First-principles data

Compound & Space group & Case & Method & Remark & Mean atomic volume [Å3/atom] & experimental value \\
\hline
ZrSe2 & P-3m1 & -1.5% uniaxial strain along [11-20] & DFT (LDA) & - & 23.8 & - \\
calcium difluoride & Fm-3m, cubic & -1.5% [110] uniaxial strain & PBE+D3(BJ) & - & 13.6 & unstrained CaF2 (Fm-3m): volume = 13.59 Å³/atom (diffraction) \\
rock salt yttrium monoselenide & Fm-3m, cubic & P = 1.5 GPa & DFT-PBEsol & - & 22.7 & YSe (Fm-3m) at ambient pressure: volume = 23.76 Å³/atom (diffraction) \\
wurtzite indium(III) phosphide & P6_3mc, hexagonal & - & PET-OMAD-S+D3(BJ) (machine-learned potential) & - & 24.7 & InP (F-43m): volume = 25.27 Å³/atom (diffraction) \\
ordered In0.5Ga0.5Sb & Cm, monoclinic & Cm ordered phase & DFT-PBEsol & - & 31.6 & - \\
ordered Hf0.5Zr0.5N & P-6m2, hexagonal & (0001) in-plane biaxial strain of -0.8% & PET-OMat-S (machine-learned potential) & - & 11.8 & - \\
SnOS & P2_13, cubic & - & DFT-PBEsol & - & 15.6 & - \\
ZrTa2N3 & P-3m1, trigonal & - & DFT-PBEsol & - & 10.9 & - \\
Ga5AlN6 & P3m1 & +2.4% biaxial strain in the (0001) plane & DFT-PBEsol & - & 11.6 & - \\
SrZrO3 & Pnma & -2% uniaxial strain along [010] & DFT (r2SCAN) & - & 13.8 & unstrained SrZrO3 (Pnma): volume = 13.79 Å³/atom (diffraction) \\
Hf2ZrS6 & P-3m1, trigonal & -0.75% [1-100] uniaxial strain & PBE+D3(BJ) & - & 21.6 & - \\
Ba3Cd2As4 & C2/m & -3.6% uniaxial strain along [010] & PET-MAD-S 1.6+D3(BJ) (machine-learned potential) & - & 28.9 & unstrained Ba3Cd2As4 (C2/m): volume = 29.56 Å³/atom (296 K, diffraction) \\
ordered Mo0.5W0.5Ru2Co & P-6m2, hexagonal & - & DFT-PBE & - & 13.7 & - \\
KYSn2O6 & Amm2 & at 2.5 GPa & DFT (LDA) & - & 12.5 & - \\
Mg2CdZn3Se6 & P3m1 & +1% biaxial strain in the (11-20) plane & CHGNet 0.3.0+D3(BJ) (machine-learned potential) & - & 24.8 & - \\
PtRuNi2Si4 & Pm, monoclinic & (001) in-plane biaxial strain of -0.8% & DFT-PBE & - & 13.3 & - \\
WMo2CrN4 & P3m1 & - & DFT-PBE & doubtful & 9.7 & - \\
Na3Hg & I4/mmm & - & PET-OMat-S (machine-learned potential) & - & 29.6 & - \\
ordered CdS0.6Se0.4 & R3m, rhombohedral & (0001) in-plane biaxial strain of +1% & Stillinger-Weber (force field) & - & 26.3 & - \\
ordered AlSb0.25As0.75 & P-43m, cubic & (001) in-plane biaxial strain of +1.5% & MACE-MPA-0+D3(BJ) (machine-learned potential) & - & 24.2 & - \\
ferroelectric LiTaO3 & R3c & - & DFT-PBEsol & - & 10.5 & volume = 10.56 Å³/atom (diffraction) \\
Ce2CdSnO6 & R3, rhombohedral & - & DFT-PBE & - & 16.0 & - \\
ordered Zr0.2Ti0.8N & C2/m, monoclinic & -3% [010] uniaxial strain & GFN1-xTB (tight binding) & - & 9.2 & - \\
BaInP & I4_1md, tetragonal & P = 3 GPa & DFT (LDA) & - & 26.6 & - \\